DFT results

PBE+D3(BJ) run on aluminium nitride [F-43m] finished: mean atomic volume = 10 Å³/atom [experiment: AlN (P63mc): volume = 10.43 Å³/atom (diffraction)]
GGA-PBEsol run on HfZrTi2O8 [I-4m2] finished: calculated bandgap energy = 3.5 eV
GGA-PBEsol run on Ir3Co7 [P3m1] finished: cell parameter a = 2.600 Å, c = 20.15 Å, ρ = 13.93 g/cc, mean nearest-neighbour distance = 2.478 Å, shortest Co nearest-neighbour distance = 2.421 Å, maximum first-shell Co–neighbour separation r_max = 2.600 Å
SevenNet-l3i5 (machine-learned potential) run on Ta3V3C2N [P3] finished: B_0 = 256 GPa
GGA-PBEsol run on Fe4Co3Ni [Pmm2] finished: mean atomic volume = 11 Å³/atom
PBE+D3(BJ) run on W2MoS3Se3 [Cm], (001) plane strained biaxially by +1.6% finished: maximum first-shell Se–neighbour separation r_max = 2.537 Å, perpendicular strain ε_⊥ along the (001) normal = -0.431 %
DFT-LDA run on Na2NiO2 [Immm] finished: mean atomic volume = 12 Å³/atom [experiment: Na2NiO2 (Cmc21): volume = 11.84 Å³/atom (diffraction)]
GFN1-xTB (tight binding) run on Sn4Ge9Si3 [Cm], (100) in-plane biaxial strain of -3%, no out-of-plane cell relaxation finished: strain energy per atom = 23.76 meV/atom, half-trace of the in-plane stress tensor (compression negative) = -5.248 GPa